Calculated properties

Within HSE, AuNi (#129) (at 8 GPa) (remark: doubtful: the cell isn't fully relaxed) is found to have a density of electronic states g(E) within roughly 0.2 eV on either side of the Fermi level of 0.342 states/eV per atom, a degree of spin polarisation around E$_{F}$ of -39.12 % and a largest on-site spin moment of 0.985 μB.
Within GGA-PBEsol, ordered Cd$_{0.5}$Zn$_{0.5}$PbAs$_{2}$ (#82) (remark: without LO-TO splitting) is found to have a highest phonon wavenumber at q = 0 (without LO–TO splitting) of 221 cm-1.
TaNi3Al2 (P4/mmm) was studied in LDA, where its enthalpy of formation equals -0.6 eV per atom.
Within HSE, AlGa3Se4Te2 (Cm) is found to have a calculated density of 4.767 g/cc, an average nearest-neighbour interatomic distance of 2.420 Å, a lattice constant a of 13.09 Å, a unit cell dimension b of 4.013 Å, a lattice constant c of 11.77 Å and a ∠(a, c) of the conventional cell of 114.5 °.
Within HSE, In$_{2}$GdRbI$_{6}$ (#146) is found to have a volume per atom of 50 Å³ per atom.
Within r²SCAN, TaPb$_{2}$ScO$_{6}$ (#38) is found to have an enthalpy of formation of -2.6 eV per atom.
fluorite-type nickel disilicide (+1.5% biaxial strain in the (110) plane) was studied in HSE, where its calculated bandgap energy equals 0.0 eV.
Within GGA-PBEsol, Co$_{2}$CaP$_{2}$ (#139) is found to have a density of electronic states g(E) within roughly 0.2 eV on either side of the Fermi level of 0.570 states/eV per atom, a degree of spin polarisation around E$_{F}$ of 29.14 % and a largest on-site spin moment of 0.522 μB. Experiment gives it an ordered moment of 0.32 μB (collapsed tetragonal, powder, for Co, neutron diffraction).
Within GGA-PBEsol, MgScRhSn (F-43m) (remark: doubtful) is found to have a mean magnitude of the group velocity on the Fermi surface of 5.915 10⁵ m/s.
Within r2SCAN+D3(BJ), PtHf$_{2}$Se$_{6}$ (#148) (on the lattice of Hf2ZrSe6) (remark: without LO-TO splitting) is found to have a highest phonon wavenumber at q = 0 (without LO–TO splitting) of 214 cm-1.
GeSeS (#10) was studied in HSE06+D3(BJ), where its calculated minimum vertical band gap equals 0.845 eV.
Ir$_{5}$V$_{3}$ (#38) was studied in BLYP, where its density of electronic states g(E) within roughly 0.2 eV on either side of the Fermi level equals 0.827 states/eV per atom.
Within rigid-ion Morse (force field), ordered Mg$_{0.6}$Zn$_{0.4}$O (#166) (remark: without LO-TO splitting) is found to have a highest phonon wavenumber at q = 0 (without LO–TO splitting) of 722 cm-1.
Within r²SCAN, InAuBa (#187) is found to have a calculated density of 7.957 g/cc, an average nearest-neighbour interatomic distance of 3.090 Å, a lattice constant a of 4.894 Å, a lattice constant c of 4.518 Å and a ⟨d⟩ from the Au site to its 3 NNs of 2.826 Å.
Within HSE, CrP2 (P-6m2) (remark: doubtful) is found to have a calculated bandgap energy of 0.6 eV.
TePBr (P3m1) was studied in r2SCAN+D4, where its enthalpy of formation equals -0.1 eV per atom.
Pt$_{3}$RhCa$_{2}$ (#166) (+2.25% shear strain between [1-100] and [0001]) was studied in rev-vdW-DF2, where its density of electronic states g(E) within roughly 0.2 eV on either side of the Fermi level equals 0.422 states/eV per atom, its E$_{strained}$ − E$_{unstrained}$ equals 1.850 meV/atom and its shear stress σ$_{s}$ equals 1.438 GPa.
BaKSeCl (#123) was studied in rMS-RPBEl, where its enthalpy of formation equals -2.0 eV per atom.
Within mTASK, NiPdCaP$_{2}$ (#119) (+3.6% uniaxial strain along [001]) is found to have a calculated bandgap energy of 0.0 eV.
Within GGA-PBEsol, SrAl2SnO6 (R-3) is found to have an elastic tensor component C$_{33}$ of 177.5 GPa, an elastic tensor component C$_{44}$ of 31.95 GPa, a maximum zone-centre phonon frequency ω$_{max}$ of the modelled cell of 630.3 cm-1, a polycrystalline Poisson's ratio ν (Hill average) of 0.273, a longitudinal wave velocity of the polycrystalline aggregate of 6.642 km/s and a v$_{t}$ (polycrystal) of 3.713 km/s.
Within r2SCAN+D3(BJ), AlInMgO$_{4}$ (#74) (remark: without LO-TO splitting) is found to have a highest phonon wavenumber at q = 0 (without LO–TO splitting) of 677 cm-1.
YRbS$_{2}$ (#194) (+0.75% biaxial strain in the (10-10) plane) was studied in PET-OMat-S (machine-learned potential), where its E$_{strained}$ − E$_{unstrained}$ equals 0.808 meV/atom and its mean in-plane normal stress in the tension-positive convention equals 0.623 GPa.
Within GGA-PBEsol, hexagonal Laves phase zirconium dialuminide is found to have a density of electronic states g(E) within roughly 0.4 eV on either side of the Fermi level of 0.381 states/eV per atom.
Within SevenNet-0 (machine-learned potential), CuNi (#12) is found to have a maximum zone-centre phonon frequency ω$_{max}$ of the modelled cell of 238.2 cm-1.